Computed values

Compound & Space group & Case & Functional & Remark & Atomic volume [A^3/atom] & observed \\
\hline
Heusler LiAg2In & Fm-3m & - & PET-MAD-S 1.6 (machine-learned potential) & - & 17.9 & volume = 17.72 Å³/atom (diffraction) \\
Ni4PdCuSn2 & R-3m & - & PET-OMat-S (machine-learned potential) & - & 13.7 & - \\
tetragonal CaPd2As2 & No. 139 & - & revPBE & - & 20.3 & - \\
orthorhombic CoNiB2 & No. 38 & - & PET-MAD-S 1.6 (machine-learned potential) & - & 7.7 & - \\
tetragonal ordered Cd0.5Hg0.5Se & No. 115 & - & DFT (r2SCAN) & - & 29.3 & - \\
cubic C & No. 227 & [110] axis strained uniaxially by -1.5% & SevenNet-0 (machine-learned potential) & - & 5.6 & unstrained C (Fd-3m): volume = 5.67 Å³/atom (313 K, diffraction) \\
tetragonal LaPdRuSn2 & No. 119 & [001] axis strained uniaxially by +0.8% & DFT-PBE & - & 22.8 & - \\
Fe3Co2 & I4/mmm & - & EAM (force field) & - & 11.4 & - \\
orthorhombic AuCuSn2 & No. 58 & [010] axis strained uniaxially by -1% & DFT-PBE & - & 21.6 & - \\
orthorhombic ordered Fe2In0.5Al0.5B2 & No. 65 & - & DFT (r2SCAN) & not the ground state & 9.7 & - \\
tetragonal Hf2N & No. 136 & pressure: 4 GPa & DFT-PBEsol & - & 14.7 & - \\
MgCu2-type YPt2 & - & - & DFT (r2SCAN) & - & 18.7 & volume = 18.22 Å³/atom (diffraction) \\